Computed values

| crystal | space group | system | theory | volume per atom [Å³/atom] | expt. |
|---|---|---|---|---|---|
| Cu₂ScY | Fm3̄m | - | HSE | 19.4 | - |
| Au₂Cs₃KP₂ | Pm | - | HSE | 34.3 | - |
| Ag₂AlTi | Fm3̄m | - | HSE | 16.5 | - |
| Ag₆Al₃GaSr₂ | P6̄m2 | - | MACE-MPA-0 (machine-learned potential) | 21.5 | - |
| AuTbY₂Zn₂ | P3̄m1 | - | HSE | 23.2 | - |
| InAl3Sb4 | P3m1 | +2% biaxial strain in the (11-20) plane | PBE0 | 31.5 | - |
| Cd₃HgTe₆Zn₂ | Cm | +2% isotropic strain within the (100) plane | HSE | 33.6 | - |
| KNaO₂Zn | C2/c | - | GGA-PBEsol | 14.9 | KNaO2Zn (P21/c): volume 15.13 Å³/atom (diffraction) |
| Ta6CuSn | Pm-3 | - | MS-PBEl | 17.4 | - |
| KLa₂NbO₆ | C2/m | +1.5% isotropic strain within the (010) plane | HSE | 16.1 | - |
| LuAlBr4Cl2 | C2 | - | optB88-vdW | 28.5 | - |
| AlAu₂La | R3̄m | - | HSE12s | 22.8 | - |
| Ag₂MgSe₃SnTe | Cm | - | GGA-PBEsol | 28.1 | - |
| AuBaZn₂ | R3̄m | - | HSE | 25.8 | - |
| NaSbSe2 | R-3m | +1.5% biaxial strain in the (11-20) plane | PET-OMat-S (machine-learned potential) | 27.0 | - |
| GeSiW₂ | P2/m | - | PET-OMAD-S (machine-learned potential) | 14.9 | - |
| NbZrCN | R3m | - | rSCAN | 11.7 | - |
| L10 AuCu | P4/mmm | - | DFT-LDA | 13.8 | volume 14.39 Å³/atom (diffraction) |
| As₄CaK₂Rb₂Sr₃ | Fmm2 | - | optB88-vdW | 38.1 | - |
| AgScSe₂ | R3̄m | - | DFT-LDA | 24.7 | - |
| Al₃InS₆ | Cm | - | r²SCAN+D4 | 25.1 | - |
| hexagonal NbSi₂ | - | - | GGA-PBEsol | 14.4 | volume 14.60 Å³/atom (diffraction) |
| Nb₄Rh | I4/m | - | DFT-LDA | 16.6 | - |
| wurtzite BeSe | - | - | r²SCAN+rVV10 | 17.1 | - |
| AgAu₂ | C2/m | - | r²SCAN | 17.4 | - |
| AlCuIrNb | F4̄3m | - | HISS | 14.4 | - |
| AlAsO₄ | F4̄3m | - | SCAN | 19.9 | AlAsO4 (P3121): volume 13.61 Å³/atom (173 K, diffraction) |
| NiRu₂ | P3̄m1 | +0.8% isotropic strain within the (0001) plane | MS2 | 12.7 | - |
| AlBiTe₃ | P2₁/m | - | r²SCAN | 38.1 | - |
| AuSr₄Zn | P4/mmm | - | rev-vdW-DF2 | 37.5 | - |
| Nb2Pt3 | I4/mmm | - | AM05 | 16.2 | - |
| Ti3In | Pm-3n | - | r²SCAN | 17.9 | - |